{"compound": "LaSF", "space_group": "P-6m2", "system": "at the lattice parameters of LaSeF", "method": "B3PW91", "computed minimum direct energy gap [eV]": 3.059, "observed": "unstrained LaSF (tetragonal, PbFCl type, P4/nmm): optical gap 3.0 eV (diffuse reflectance)"}
{"compound": "Cd3BeO4", "space_group": "I-42m", "system": "at the lattice parameters of BeZn3O4", "method": "DFT (PBEsol)", "computed minimum direct energy gap [eV]": 0.489}
{"compound": "SiO2", "space_group": "Ibam", "system": "P = 6 GPa", "method": "rVV10", "computed minimum direct energy gap [eV]": 5.098, "observed": "SiO2 (P42/mnm) at ambient pressure: optical gap 8.75 eV (single crystal, 290 K, optical absorption threshold)"}
{"compound": "BeLiAs", "space_group": "P63/mmc", "method": "hybrid DFT (HSE06)", "computed minimum direct energy gap [eV]": 2.514}
{"compound": "KAsF4", "space_group": "C2", "system": "(001)-plane biaxial strain: +0.75%", "method": "GW (G0W0 from r²SCAN)", "computed minimum direct energy gap [eV]": 8.603}
{"compound": "CaB2Se4", "space_group": "Cccm", "system": "at the lattice parameters of CaB2S4", "method": "N12", "computed minimum direct energy gap [eV]": 1.197}
{"compound": "ordered PbSe0.75Te0.25", "space_group": "Imm2", "method": "GW (G0W0 from HSE06)", "computed minimum direct energy gap [eV]": 1.582}
{"compound": "Ti2PbCaO6", "space_group": "P4mm", "method": "hybrid DFT (HSE06)", "remark": "doubtful: it relaxed to a cell whose proportions differ from the given one's by over 8%", "computed minimum direct energy gap [eV]": 4.598}
{"compound": "Lu2SiO5", "space_group": "I41/amd", "method": "hybrid DFT (HSE06)", "computed minimum direct energy gap [eV]": 5.030, "observed": "Lu2SiO5 (C2/c): optical gap 6.6 eV (8 K)"}
{"compound": "geikielite (TiMgO3)", "system": "[0001] axis strained uniaxially by -4.5%", "method": "MS1", "computed minimum direct energy gap [eV]": 4.045, "observed": "unstrained TiMgO3 (R-3): band gap 3.7 eV (298 K)"}
{"compound": "HfZnN2", "space_group": "P3m1", "system": "[0001] axis strained uniaxially by +3%", "method": "DFT (r2SCAN)", "computed minimum direct energy gap [eV]": 2.759}
{"compound": "BiLu2SbO6", "space_group": "R3", "system": "(0001)-plane biaxial strain: +0.5%", "method": "SCAN0", "computed minimum direct energy gap [eV]": 5.240}
{"compound": "palmierite-type Ba3Nb2O8", "space_group": "R-3m", "system": "-3% biaxial strain in the (10-10) plane", "method": "DFT-LDA", "computed minimum direct energy gap [eV]": 4.601}
{"compound": "Al3InP2Sb2", "space_group": "R3m", "system": "(0001)-plane biaxial strain: +1.5%", "method": "r²SCAN0", "computed minimum direct energy gap [eV]": 2.008}
{"compound": "Al4N3P", "space_group": "P-43m", "system": "at 4 GPa", "method": "hybrid DFT (HSE06)", "computed minimum direct energy gap [eV]": 0.708}
{"compound": "OsSrK2O6", "space_group": "Fm-3m", "method": "DFT (PBEsol)", "computed minimum direct energy gap [eV]": 0.938}
{"compound": "InAl2N3", "space_group": "P3m1", "system": "-3% uniaxial strain along [0001]", "method": "hybrid DFT (HSE06)", "computed minimum direct energy gap [eV]": 2.571}
{"compound": "Ca2SbBr", "space_group": "R-3m", "system": "at the lattice parameters of Sr2SbBr", "method": "PBE0", "computed minimum direct energy gap [eV]": 2.382}
{"compound": "AuAsO4", "space_group": "C2/c", "method": "hybrid DFT (HSE06)", "computed minimum direct energy gap [eV]": 3.758}
{"compound": "LN-type TiZnO3", "system": "[1-100] axis strained uniaxially by +1.6%", "method": "DFT (r2SCAN)", "computed minimum direct energy gap [eV]": 3.272, "observed": "unstrained TiZnO3 (R-3): band gap 3.1 eV"}
{"compound": "ordered Ga0.5Al0.5Sb", "space_group": "R3m", "method": "hybrid DFT (HSE06)", "computed minimum direct energy gap [eV]": 1.177}
{"compound": "ordered Hf0.5Zr0.5S2", "space_group": "P-3m1", "system": "(0001)-plane biaxial strain: +2.25%", "method": "HSE06+D3(BJ)", "computed minimum direct energy gap [eV]": 2.249}
{"compound": "rock-salt MgSe", "space_group": "Fm-3m", "system": "[111] axis strained uniaxially by -2.25%", "method": "PBE0-1/3", "computed minimum direct energy gap [eV]": 4.704, "observed": "unstrained MgSe (zincblende, F-43m): band gap 4.0 eV"}
{"compound": "InAl3AsBi3", "space_group": "Amm2", "method": "HISS+SOC", "remark": "doubtful: the gap is so narrow that the bands may be crossed or inverted", "computed minimum direct energy gap [eV]": 0.123}